{"formula": "Na2NbVS4", "sg": "P-6m2", "xc": "LDA", "mean atomic volume [Å^3/atom]": 16.3}
{"formula": "tungsten digermanide (WGe2)", "sg": "I4/mmm", "case": "+2.4% biaxial strain in the (001) plane", "xc": "optB88-vdW", "mean atomic volume [Å^3/atom]": 16.5}
{"formula": "NbNi3", "sg": "P63/mmc", "xc": "PBEsol", "mean atomic volume [Å^3/atom]": 11.9, "measured": "NbNi3 (Pmmn): volume 12.44 Å³/atom (diffraction)"}
{"formula": "Ba2CoPtN", "sg": "P4/mmm", "case": "at 4 GPa", "xc": "MACE-MPA-0 (machine-learned potential)", "mean atomic volume [Å^3/atom]": 21.8}
{"formula": "Ba6SiGeO2", "sg": "I-42m", "xc": "mBEEF", "mean atomic volume [Å^3/atom]": 31.0}
{"formula": "LiO2Br", "sg": "P42/ncm", "case": "+1.2% biaxial strain in the (001) plane", "xc": "rev-vdW-DF2", "mean atomic volume [Å^3/atom]": 14.2}
{"formula": "Ga6AlP6Sb", "sg": "R3m", "xc": "GFN1-xTB (tight binding)", "mean atomic volume [Å^3/atom]": 23.2}
{"formula": "Sn3Te4", "sg": "R-3m", "xc": "rVV10", "mean atomic volume [Å^3/atom]": 34.1}